Crystal	Symmetry	System	Theory	Remark	Result	lab value
SnSi5C6	P3m1, #156	neutral interstitial H (H_i), 48-atom cell, μi = μi(pure element)	PET-OMat-S (machine-learned potential)	-	ΔEf 1.07 eV	-
Ba3Sr	Fm-3m	(110) surface, 13.7 Å film	rSCAN	-	computed bandgap 0.00 eV	-
orthorhombic cobalt monophosphide	-	(001) facet, film 10.9 angstroms in thickness	revPBE	-	computed bandgap 0.00 eV	-
ordered W0.5Mo0.5Se1.5Te0.5	C2/m, #12	2D sheet, 1L nanosheet	r2SCAN	doubtful	CBM depth below vacuum 4.01 eV	-
GeCr2SiTe6	R3	sheet, 2 layers	PBE+D3(BJ)	-	CBM depth below vacuum 4.56 eV	-
Hf2CoNi3Si4	Cm, #8	(010) facet, film 7.4 angstroms in thickness	PBEsol	doubtful: the cells may differ in a second way, such as a distortion that only some of them made, so their differences needn't come from the stated change	specific surface energy 2.53 J/m²	-
trigonal Te	P3121	(0001) surface, 7.9 Å film	r2SCAN	-	E_vac − EF 4.72 eV	Te (P3121): work function 4.95 eV
K4IrO4	I4/m, #87	neutral Ir monovacancy (VIr), 36-site supercell	r²SCAN+D3(BJ)	-	net μ_spin per cell 9.058 μB; largest atomic spin magnetic moment 0.873 μB	-
HfO2	P42/nmc	neutral Hf interstitial, 24-atom cell, O-rich	PBE	doubtful: it includes the strain energy of another functional's geometry	ΔEf 15.51 eV	-
Hf4PtS8Te2	-	2D sheet	PBE	-	ΔHf -1.15 eV atom⁻¹	-
VTaO4	Pmn21	-	LDA	-	near-Fermi-level density of states (DOS, window half-width ≈ 0.4 eV) 0.419 states/eV per atom; spin polarization near the Fermi level 60.81 %; largest atomic spin magnetic moment 1.252 μB	-
CdHgSTe	R3m	(11-20) surface, 8.7 Å film	HSE06	-	computed bandgap 1.70 eV	-
ordered Cd0.25Zn0.75O	P3m1, #156	neutral Cd monovacancy (VCd), 32-site supercell	PBE	-	average outward breathing displacement of the defect's nearest neighbours 0.074 Å; maximum host-atom displacement 0.221 Å	-
In4Te3	R-3m	-	r²SCAN+SOC	-	near-Fermi-level density of states (DOS, window half-width ≈ 0.4 eV) 0.406 states/eV per atom	-
ordered Hf0.75Zr0.25S2	C2/m, #12	2D sheet, 2 layers thick	SevenNet-l3i5+D3(BJ) (machine-learned potential)	-	energy of cleavage 0.40 J/m²	-
BeTiB	P-6m2, #187	-	rSCAN	doubtful: it includes the strain energy of another functional's geometry	ΔHf -0.59 eV atom⁻¹	-